{"formula": "In3Al2As4Sb(010)", "sg": "Imm2", "case": "d_slab = 4.3 Å", "xc": "HSEsol+SOC", "calculated smallest direct gap [eV]": 1.773}
{"formula": "SrCO3", "sg": "Ama2", "case": "(110) surface, 5.4 Å film", "xc": "HSE06", "calculated smallest direct gap [eV]": 5.103}
{"formula": "bismuth fluoride(0001)", "sg": "P-3c1", "case": "d_slab = 10.7 Å", "xc": "HISS", "calculated smallest direct gap [eV]": 6.927}
{"formula": "orange mercury(II) iodide", "sg": "I4_1/amd", "case": "sheet, 2L", "experiment": "bulk HgI2 (tetragonal (red), P42/nmc): band gap = 2.1 eV (single crystal)", "xc": "HSE06+D3", "calculated smallest direct gap [eV]": 2.547}
{"formula": "Sr5N2S2(110)", "sg": "C2/m", "case": "d_slab = 13.4 Å", "xc": "optB88-vdW", "calculated smallest direct gap [eV]": 0.741}
{"formula": "Ge3SSeTe(010)", "sg": "Cm", "case": "d_slab = 7.9 Å", "xc": "r2SCAN+rVV10", "calculated smallest direct gap [eV]": 1.040}
{"formula": "Sr2ZrSnO6(010)", "sg": "P2_1/c", "case": "d_slab = 5.8 Å", "xc": "r2SCAN+D3(BJ)-ATM", "calculated smallest direct gap [eV]": 3.441}
{"formula": "STO", "sg": "P2_1/m", "experiment": "SrTiO3 (cubic perovskite, Pm-3m): smallest direct gap = 3.77 eV (single crystal, 300 K, spectroscopic ellipsometry)", "xc": "HSE06", "calculated smallest direct gap [eV]": 6.008}
{"formula": "Ra2TeF2(100)", "sg": "I4/mmm", "case": "d_slab = 8.9 Å", "xc": "HSE06", "calculated smallest direct gap [eV]": 0.946}
{"formula": "ScInS2", "sg": "P63/mmc", "case": "(11-20) surface, 7.3 Å film", "xc": "HSE06", "calculated smallest direct gap [eV]": 2.070}
{"formula": "ScAgTe2(10-10)", "sg": "P-3m1", "case": "d_slab = 10.8 Å", "xc": "HSE06", "calculated smallest direct gap [eV]": 1.198}
{"formula": "SrCuAs", "case": "(11-20) film, ≈8-Å-thick layer, indices in the ordered crystal's lattice basis", "xc": "HISS", "calculated smallest direct gap [eV]": 1.076}